DFT results

trirutile Ta2VO6, (100) in-plane biaxial strain of +1% / r²SCAN (remark: not the ground state) / volume per atom: 11.7 Å^3/atom; vs experiment: unstrained Ta2VO6 (P42/mnm): volume = 11.05 Å³/atom (diffraction)
Bi2Se3 [P31c] / PET-MAD-S 1.6 (machine-learned potential) / volume per atom: 31.0 Å^3/atom; vs experiment: Bi2Se3 (R-3m): volume = 28.38 Å³/atom (diffraction)
InScN2 [P-3m1], P-3m1 order with 25% unlike pairs / SevenNet-0 (machine-learned potential) / volume per atom: 14.3 Å^3/atom
monoclinic Ir3Se2Te4 [C2/m, monoclinic], uniaxial [100] strain of -1.5% / PBEsol / volume per atom: 21.9 Å^3/atom
cubic Ta2MoOs [Fm-3m, cubic] / HSE06 / volume per atom: 16.1 Å^3/atom
BaMg2La [Fm-3m] / LDA / volume per atom: 32.6 Å^3/atom
rutile IrO2 / MACE-MPA-0 (machine-learned potential) / volume per atom: 11.1 Å^3/atom; vs experiment: volume = 10.68 Å³/atom (diffraction)
VSeTe [P3m1] / rev-vdW-DF2 / volume per atom: 22.3 Å^3/atom
monoclinic Sr2ZnGeN [P21/m, monoclinic] / PET-OMat-S (machine-learned potential) / volume per atom: 23.8 Å^3/atom
orthorhombic Bi5As4Te [Immm, orthorhombic], 1 GPa / PBEsol / volume per atom: 27.1 Å^3/atom
monoclinic CuNCO [P21/m, monoclinic] / r²SCAN+D3(BJ) / volume per atom: 12.8 Å^3/atom
triclinic CuMoSe4 [P-1, triclinic] / PET-OMat-S (machine-learned potential) / volume per atom: 21.2 Å^3/atom